Calculated properties

r2SCAN, from the Fermi surface run on CaNi₂Ge₂ (I4/mmm, no. 139) finished: average Drude plasma frequency = 5.28 eV
DFT (r2SCAN) run on Li₃Ge₄Cl₁₁ (P1̄, no. 2) finished: calculated direct band gap = 3.03 eV
BSE on r2SCAN run on NH₄F (ammonium fluoride) (P4̄3m, no. 215) finished: X-ray linear dichroism (XLD) at the nitrogen K edge = 0.000 Mb, BSE core-exciton binding energy of the first N K-edge peak = 1.3 eV
DFT (r2SCAN) run on ZnPt(CN)₄ (zinc tetracyanoplatinate) (P4₂/mcm, no. 132) finished: volume = 19.3 Å3/atom
DFT (r2SCAN) run on NiGa (P2₁3, no. 198) finished: volume = 12.2 Å3/atom; vs measured: NiGa (Pm-3m): volume = 12.09 Å³/atom (diffraction)
DFT (r2SCAN) run on YNiH₃ (Pm3̄m, no. 221) finished: formation energy from the elements = -0.50 eV per atom
DFT (r2SCAN) run on Heusler MgPd₂In finished: formation energy from the elements = -0.70 eV per atom
time-dependent LDA run on anticotunnite lithium sulfide finished: energy of the dominant peak in the electron energy-loss spectrum from time-dependent DFT = 17.3 eV
r2SCAN+rVV10 run on MgSeCl₆ (R3̄, no. 148) finished: calculated band gap = 2.78 eV
r2SCAN+rVV10 run on α-tantalum hemicarbide finished: highest Drude plasma frequency along any direction = 4.20 eV
hybrid DFT (HSE06) run on CaBrCl (calcium bromide chloride) (Pmn2₁, no. 31) finished: calculated direct band gap = 5.98 eV
r2SCAN+rVV10 run on KZnScSe₃ (Cmcm, no. 63) finished: formation energy from the elements = -1.53 eV per atom
DFT (r2SCAN) run on chalcopyrite copper gallium sulfide finished: ε∞ (r2SCAN) = 7.41; vs measured: electronic permittivity = 6.15 (298 K)
DFT-PBEsol run on NaNbO₂(OH)₂ (Fdd2, no. 43) finished: formation energy from the elements = -1.95 eV per atom
RPBE against the same mixture run on Fe2RuAl (F-43m), compare: mixture finished: RPBE energy relative to the mixture of competing phases = 98 meV per atom
r2SCAN, for one domain at 0 K run on Li₂CaSnS₄ (I4̄2m, no. 121) finished: magnitude of d33 along [001] = 0.0 pC/N
hybrid DFT (HSE06) run on defect chalcopyrite ZnGa2Se4 (I-4) finished: calculated direct band gap = 2.52 eV; vs measured: band gap = 2.47 eV (powder, 295 K, diffuse reflectance)
DFT (r2SCAN) run on Li₂MnSn (Fm3̄m, no. 225) finished: volume = 17.1 Å3/atom
DFT (r2SCAN) run on SrLaCu₂O₆ (Fm3̄m, no. 225), wavelength: 633, thickness: 10 finished: absolute reflectance anisotropy between polarizations at 633 nm = 0 points
hybrid DFT (HSE06) run on LiBiTi₂O₆ (R3, no. 146) (remark: without LO-TO splitting) finished: highest-frequency Γ mode without LO–TO splitting = 836 cm-1
r2SCAN+rVV10 run on bixbyite indium(III) oxide (Ia3̄, no. 206) finished: calculated band gap = 1.65 eV; vs measured: band gap = 2.9 eV (bixbyite, direct)
an independent-particle absorption spectrum (r2SCAN, shifted to HSE06's gap) run on YScO₃ (yttrium scandate) (R3c, no. 161) finished: threshold energy hν for an absorption coefficient of 1 per micron = 6.31 eV, IPA optical dielectric constant = 3.86, polarization-dependent absorption edge shift = 0.03 eV, linear absorption coefficient at a wavelength of 589 nm = 0.00 per μm, birefringence at a wavelength of 589 nm = 0.055, calculated blueshift of the optical absorption onset from the electronic band gap = 0.04 eV
r2SCAN+rVV10 run on Na2BeSiTe4 (I-42m) finished: volume = 26.7 Å3/atom
r2SCAN+rVV10 run on Sn₂TeBr₂ (P3̄m1, no. 164) finished: calculated direct band gap = 1.32 eV
isotropic Eliashberg theory in PBEsol run on Ba₂AlGeSi₂ (P6̄m2, no. 187) finished: isotropic Eliashberg Tc = 6.2 K
DFT (r2SCAN) run on TlBiMo₂O₈ (Ima2, no. 46) finished: volume = 16.9 Å3/atom
a learned potential, which relaxed it where DFT didn't run on BaIrPb2 (Cmcm) finished: equilibrium volume predicted by a machine-learned interatomic potential = 26.87 Å3/atom, E_form (relaxed and evaluated with an ML potential) = -0.329 eV per atom, MLIP hull distance at the MLIP-optimized geometry = 108 meV per atom
DFT (r2SCAN) run on LiTiIr₂ (P4/mmm, no. 123) finished: formation energy from the elements = -0.57 eV per atom
hybrid DFT (HSE06) run on CsSbO2 (C2/c) finished: calculated direct band gap = 3.43 eV
PBEsol, Reuss's bound at 300 K run on La₃Y (Pm3̄m, no. 221) finished: Reuss-averaged bulk modulus at 300 K (PBEsol) = 30.3 GPa
hybrid DFT (HSE06) run on MgSbAsO₆ (P312, no. 149) finished: magnetic moment per atom = 0.00 μ_B/atom
a calculation of effective masses (r2SCAN on HSE06's structure, without spin-orbit coupling) run on RbBiO₂ (C2/c, no. 15) finished: minimum eigenvalue of the hole effective-mass tensor = 0.95 m₀, mh* along the heaviest direction = 7.81 m₀, VB1–VB2 splitting at the VBM = 0.89 eV, minimum interband spacing to the next-higher band over near-edge electron states = 1.14 eV, minimum splitting between the top two valence bands near the VBM = 0.69 eV